Calculated properties

## rocksalt InN, +4.5% shear strain between [110] and [001]
HSE12+SOC results
calculated smallest direct gap: 2.169 eV
energy relative to the unstrained cell: 11.21 meV/atom
shear stress: 6.453 GPa
experiment: unstrained InN (P63mc): band gap = 0.7 eV (300 K, direct)

## B4NAs2Sb (space group I-42m), at 0.5 GPa
HSE06 results
calculated smallest direct gap: 2.229 eV

## Hf1 S8 Si2 Ti1 (space group I-4m2), -0.75% uniaxial strain along [100]
PBE0 results
calculated smallest direct gap: 2.757 eV

## Na1 S2 Y1 (space group R-3m)
PBEsol results
calculated smallest direct gap: 2.974 eV

## Ga2 S1 Se1 (space group P3m1), +1.5% uniaxial strain along [1-100]
vdW-DF2 results
calculated smallest direct gap: 0.288 eV

## Be2 Hg2 S1 Te3 (space group Pmm2), -3% biaxial strain in the (001) plane
HSE06 results
calculated smallest direct gap: 0.818 eV
energy relative to the unstrained cell: 11.37 meV/atom
mean in-plane stress, positive in tension: -2.421 GPa

## As5 Ga1 In4 (space group Imm2), -3% uniaxial strain along [100]
HSE06 results
calculated smallest direct gap: 0.404 eV
experiment: In0.8Ga0.2As (alloy, zinc blende, F-43m): band gap = 0.51 eV (film, 300 K, photoluminescence)

## Mg2 Si1 (space group Fm-3m), -1% biaxial strain in the (111) plane
sX-LDA results
calculated smallest direct gap: 2.058 eV
experiment: unstrained Mg2 Si1 (fluorite, Fm-3m): smallest direct gap = 2.1 eV (Γ15 to Γ1 transition, from optical spectra)

## α-V2O5 (space group Pmmn), +2.25% shear strain between [010] and [100]
revM11 results
calculated smallest direct gap: 9.565 eV
experiment: unstrained V2O5 (Pmmn): smallest direct gap = 2.3 eV (powder, diffuse reflectance)

## Cd1 S2 Zn1 (space group R3m), -1.6% uniaxial strain along [0001]
MVS results
calculated smallest direct gap: 2.461 eV

## Ca2 Cl6 In1 K1 (space group R3)
TPSSh results
calculated smallest direct gap: 4.605 eV

## RbNaAg2Se2 (space group P-3m1)
TPSSh results
calculated smallest direct gap: 0.753 eV

## O11 Sc2 Si4 (space group P-1)
rVV10 results
calculated smallest direct gap: 3.997 eV

## Ga1 H4 Na1 (space group F-43m)
HISS results
calculated smallest direct gap: 6.322 eV
hole mass (harmonic mean over directions): 0.809 m_e
shear modulus (Hill average): 2.92 GPa
Young's modulus (Hill average): 8.17 GPa
elastic constant C11: 19.48 GPa
elastic constant C12: 10.18 GPa

## Mg2 O4 Si1 (space group P-3m1), -2.4% uniaxial strain along [1-100]
HSE12 results
calculated smallest direct gap: 7.265 eV
experiment: unstrained Mg2 O4 Si1 (forsterite, Pnma): band gap = 8.7 eV (300 K, normal-incidence specular reflectance)

## Hf2 N2 Se1 (space group P-3m1)
WC results
calculated smallest direct gap: 1.749 eV

## GaAl5P5As (space group Cm), +2% biaxial strain in the (001) plane
r2SCAN+D3(BJ) results
calculated smallest direct gap: 2.093 eV

## Ga2 In1 Se2 Te1 (space group P3m1), +3.6% biaxial strain in the (0001) plane
rVV10 results
remark: doubtful: the gap is so narrow that the bands may be crossed or inverted
calculated smallest direct gap: 0.116 eV

## Cd3HgS2Te2 (space group P3m1), +2% uniaxial strain along [0001], other dimensions held
r2SCAN results
remark: doubtful: the gap is so narrow that the bands may be crossed or inverted
calculated smallest direct gap: 0.030 eV

## Ba1 O8 Ta2 Ti1 (space group C2/m), on the lattice of BaTiV2O8
AM05+U results
calculated smallest direct gap: 3.609 eV

## Ge1 Pb1 Se2 Sn2 Te2 (space group Pm), +1.6% biaxial strain in the (001) plane, other dimensions held
SCAN results
calculated smallest direct gap: 0.546 eV

## As1 Rh1 Ti1 (space group F-43m)
r2SCAN results
calculated smallest direct gap: 2.009 eV

## SnB2TiO6 (space group R-3), -1.6% biaxial strain in the (11-20) plane
HSE06 results
calculated smallest direct gap: 3.055 eV

## Zn2Ge2P2SbAs (space group P1), +0.8% biaxial strain in the (001) plane
LDA results
calculated smallest direct gap: 0.229 eV